{"compound": "(0001)-oriented Al4 Rh3 surface", "space_group": "R-3m", "system": "film thickness 20.2 Å", "method": "HSE12+SOC", "computed bandgap energy [eV]": 0.0}
{"compound": "(010)-oriented orthorhombic TlO4Cl surface", "system": "film thickness 8.6 Å", "method": "HISS", "conduction band minimum below the vacuum level [eV]": 2.4}
{"compound": "(110)-oriented S1 Zr3 surface", "space_group": "I-4", "system": "film thickness 15.2 Å", "method": "DFT-LDA", "density of states within about 0.2 eV of the Fermi energy [states/eV per atom]": 0.934}
{"compound": "(001)-oriented Ba1 Br2 H4 O2 surface", "space_group": "C2/c", "system": "film thickness 11.4 Å", "method": "HSE06 hybrid DFT", "ionization potential [eV]": 7.2}
{"compound": "(110)-oriented In1 Pt2 Sc1 surface", "space_group": "Fm-3m", "system": "film thickness 6.9 Å", "method": "vdW-DF3-opt1", "remark": "doubtful", "density of states within about 0.2 eV of the Fermi energy [states/eV per atom]": 0.572}
{"compound": "(101)-oriented In4 Sc4 Y5 surface", "space_group": "I4/m", "system": "film thickness 8.8 Å", "method": "r2SCAN+D3(BJ)", "density of states within about 0.2 eV of the Fermi energy [states/eV per atom]": 1.308}
{"compound": "chalcopyrite-type CuPN2", "system": "nitrogen-site selenium (SeN), 1 in every 20 substituted", "method": "r2SCAN meta-GGA", "remark": "doubtful: the cell isn't fully relaxed", "substitution energy [eV]": 4.2}
{"compound": "(100)-oriented tetragonal Sr2CoWO6 surface", "system": "film thickness 8.3 Å", "method": "DFT (PBEsol)", "remark": "not the ground state", "density of states within about 0.2 eV of the Fermi energy [states/eV per atom]": 0.283, "spin polarization near the Fermi level [%]": -98.82, "maximum spin magnetic moment on a single atom [μ_B]": 2.416}
{"compound": "Al1 Pt23 Rh3", "space_group": "Imm2", "method": "r2SCAN meta-GGA", "density of states within about 0.4 eV of the Fermi energy [states/eV per atom]": 1.324}
{"compound": "Ga1 Mo1 O4", "space_group": "I4_1/a", "method": "r2SCAN meta-GGA", "remark": "doubtful: two programs disagree under PBEsol", "maximum spin magnetic moment on a single atom [μ_B]": 0.925}
{"compound": "(010)-oriented Pb3 S4 Sn1 surface", "space_group": "C2/m", "system": "film thickness 6.2 Å", "method": "HSE06 hybrid DFT", "computed bandgap energy [eV]": 0.0}
{"compound": "Ge1 Mn2 Ni3", "space_group": "R-3m", "system": "germanium-site gallium (GaGe), 1 in every 4 substituted", "method": "r2SCAN meta-GGA", "density of states within about 0.4 eV of the Fermi energy [states/eV per atom]": 0.531, "spin polarization near the Fermi level [%]": -20.55, "total magnetic moment per cell [μ_B]": 36.04, "maximum spin magnetic moment on a single atom [μ_B]": 4.024}
{"compound": "HfTa2N", "space_group": "P4/nmm", "system": "(100) surface, 4.9 Å film", "method": "DFT (PBEsol)", "surface energy σ [J/m2]": 2.7}
{"compound": "(10-10)-oriented Ag2 Ir1 Y3 surface", "space_group": "P-3m1", "system": "film thickness 17.1 Å", "method": "vdW-DF-C09", "remark": "doubtful: it includes the strain energy of another functional's geometry", "surface energy σ [J/m2]": 1.5}
{"compound": "Ti3Te", "space_group": "Pm-3n", "system": "neutral B interstitial, 32-atom cell, Ti-rich", "method": "r2SCAN meta-GGA", "defect formation energy [eV]": 1.8}
{"compound": "CuInTe2", "space_group": "I-42d", "system": "As substituting for In, 1 in 8", "method": "HSE06 hybrid DFT", "remark": "doubtful: the step to a band edge, which was taken from another method's bands, may not hold here", "computed widest band gap in the vicinity of the Fermi level [eV]": 1.071, "computed occupied-unoccupied gap [eV]": 1.071, "measured": "undoped CuInTe2 (I-42d): band gap = 0.95 eV"}